When the (10-10) face of HfOs2 Laves phase (9.0 Å thin film) is calculated with PBE, the surface energy is 2.78 J/m².
We ran MS2 on a neutral Y vacancy in YScInN3 in P3m1 (24-atom cell) and found that its net spin moment of the cell is 3 μB and its largest spin moment on one atom is 0.353 μB.
We ran PBE on tetragonal Hf2CN in P4/mmm, no. 123 and found that its lattice constant a is 3.248 Å and its lattice constant c is 4.586 Å.
When a two-dimensional crystal of beta-CdH2O2 (4-layer slab) is calculated with r2SCAN, the ionization energy is 4.46 eV.
We ran PBEsol on marcasite-type RuAs2 and found that its volume is 16.5 Å³ per atom. When it is measured, the volume is 16.61 Å³/atom (diffraction).
We ran r2SCAN on the point defect Zr_Y in monoclinic LaYTa2O8 in C2, no. 5 (1 out of 4) and found that its computed widest gap near the Fermi level is 4.080 eV and its computed gap between filled and empty levels is 0.217 eV.
When the (110) face of tetragonal FeCo4 in I4/mmm, no. 139 (6.9 Å thin film) is calculated with revPBE, the density of states within about 0.2 eV of the Fermi level is 1.075 states/eV per atom, the spin polarisation near the Fermi level is -74.36 % and the largest spin moment on one atom is 2.986 μB.
We ran PBEsol on the (10-10) surface of HfCr2 in P63/mmc (13.0 Å film) and found that its work function is 3.76 eV.
We ran PBEsol on a neutral H interstitial in Hf3TiO8 in I-42m (24-atom cell) and found that its largest shift of a host atom is 0.379 Å.
When a neutral Si-on-Pt antisite in PtSi4 in P4/nbm (40-atom cell, Si-rich) is calculated with PBEsol (remark: doubtful: it includes the strain energy of another functional's geometry), the formation energy is 2.11 eV.
We ran PBEsol on the neutral point defect V_Ga (site 3 of 4) in monoclinic Ga4Al3As7 in Cm, no. 8 (cell size N_atoms = 42) and found that its computed gap between filled and empty levels is 0.000 eV.
We ran PBEsol on the (100) surface of TiMoSi2 in Pmn21 (7.9 Å film) (remark: doubtful: it includes the strain energy of another functional's geometry) and found that its surface energy is 2.13 J/m².
We ran AM05 on the point defect N_O (site 3 of 3) in monoclinic GeSi2O6 in C2, no. 5 (doped with 16.7% nitrogen) and found that its net spin moment of the cell is 1 μB and its largest spin moment on one atom is 0.748 μB.
When the (10-10) surface of wurtzite CdSe in P63mc (14.9 Å film) is calculated with rSCAN (remark: doubtful: it includes the strain energy of another functional's geometry), the surface energy is 0.32 J/m².
When a two-dimensional crystal of trigonal Al2SeS in P3m1, no. 156 (1-layer-thick film) is calculated with HSE06@PBE (remark: doubtful), the electron affinity is 3.73 eV.
We ran vdW-DF-cx on the (110) face of theta-Al2O3 in C2/m, no. 12 (11.4 Å thin film) and found that its ionization energy is 6.58 eV.
When the (11-20) surface of alpha-GeTe in R3m (16.9 Å film) is calculated with LDA (remark: doubtful: it includes the strain energy of another functional's geometry), the surface energy is 0.49 J/m².
When trigonal Li4Fe4S4TeSe3 in P3m1, no. 156 is calculated with LDA, the density is 4.449 g/cm³, the mean distance to the nearest neighbour is 2.192 Å, the lattice constant a is 7.014 Å, the lattice constant c is 6.517 Å, the mean distance from Se to its 4 nearest neighbours is 2.383 Å and the mean distance from Te to its 4 nearest neighbours is 2.597 Å.
We ran PBEsol on the (010) surface of HfZr2N3 in Immm (4.5 Å film) and found that its density of states within about 0.2 eV of the Fermi level is 0.392 states/eV per atom.
When the (111) face of cubic Au3Cu in Pm-3m, no. 221 (11.5 Å thin film) is calculated with PBEsol, the work function is 5.25 eV.
When orthorhombic SrCaC2O6 in Pmc21, no. 26 is calculated with SevenNet-l3i5 (machine-learned potential), the volume is 12.8 Å³ per atom. Experimentally, it has a volume of 12.24 Å³/atom (diffraction).
We ran PBEsol on a neutral S vacancy in CdHgSSe in R3m (under -3% of biaxial strain in the (0001) plane (on the ordered crystal's own axes), 28-atom cell, from the pure elements) and found that its formation energy is 1.52 eV.
When the (11-20) face of trigonal Ga2NP in P3m1, no. 156 (7.0 Å thin film) is calculated with PET-OMat-S (machine-learned potential), the surface energy is 0.33 J/m².
When the (11-20) face of trigonal InAl2BP4 in P3m1, no. 156 (9.4 Å thin film) is calculated with PBEsol+D3, the computed band gap is 0.92 eV.